First-principles data

corundum-type Ti2O3; LAK; a 5.162 Å; c 13.794 Å [measured: a = 5.148, c = 13.63 Å (corundum type)]
Na2SO3 (space group P-3); HSEsol; heat of formation -1.78 eV atom⁻¹ [measured: formation enthalpy = -1123 kJ/mol (298.15 K)]
Ag2CrO4 (space group Pnma); PBE+D3 (remark: D3 may have made this false); volume per atom 13.8 Å³/atom [measured: volume = 13.99 Å³/atom (diffraction)]
orthorhombic ZnSb; HSE06+D3; elastic stiffness c33 110 GPa; elastic stiffness c44 22.1 GPa; elastic stiffness c66 41.0 GPa
c-Zr3N4, r2SCAN-optimized structure; G0W0@r²SCAN, plus r²SCAN's shift by spin-orbit coupling; computed energy band gap 1.45 eV [measured: band gap = 1.6 eV (cubic Th3P4 type, direct; spectroscopy combined with theory, soft X-ray spectroscopy)]
RuSe2 (space group Pa-3); OFR2; heat of formation -0.51 eV atom⁻¹ [measured: formation enthalpy = -160 kJ/mol (at 298 K, from decomposition pressures)]
Tl3AsSe3 (space group R3m); OFR2; modulus of elasticity in shear (isotropic) 5.79 GPa; isotropic Young's modulus 16.0 GPa; Poisson coefficient ν in the isotropic approximation 0.383; elastic stiffness c11 29.6 GPa; elastic stiffness c12 18.0 GPa; elastic stiffness c13 20.1 GPa [measured: C11 = 33.9 GPa (acoustic velocity)]
KAg2SbS3 (space group P-1); HSEsol; computed energy band gap 2.52 eV
ferroelectric NaNO2; revPBE, Reuss's bound, as under hydrostatic pressure; bulk modulus K 18 GPa [measured: bulk modulus = 21.9 GPa (single crystal, diamond-anvil single-crystal XRD)]
Ti5Si3 (space group P63/mcm); DFT (PBEsol); a 7.404 Å; c 5.068 Å [measured: a = 7.431 Å (Mn5Si3 type)]
cubic ZrW2O8 (space group P213); vdW-DF3-opt2; bulk modulus K 95 GPa [measured: bulk modulus = 74.5 GPa (alpha, cubic, 300 K, resonant ultrasound)]
antifluorite Li2Te; vdW-DF-cx; heat of formation -1.03 eV atom⁻¹ [measured: formation enthalpy = -355.64 kJ/mol, or -1.2287 eV/atom (298.15 K)]
ScAu2 (space group I4/mmm); DFT (PBEsol); a 3.509 Å; c 8.689 Å [measured: a = 3.508, c = 8.725 Å (MoSi2 type)]
alpha-Fe2O3; revPBE+D3; a 5.003 Å; c 13.816 Å [measured: a = 5.035, c = 13.72 Å (corundum)]
CaF2-type CoSi2; r²SCAN+D3; volume per atom 12.3 Å³/atom [measured: volume = 12.87 Å³/atom (diffraction)]
ZrB12 (space group Fm-3m); vdW-DF3-opt2; bulk modulus K 237 GPa [measured: bulk modulus = 234 GPa (from elastic constants measured at low temperature)]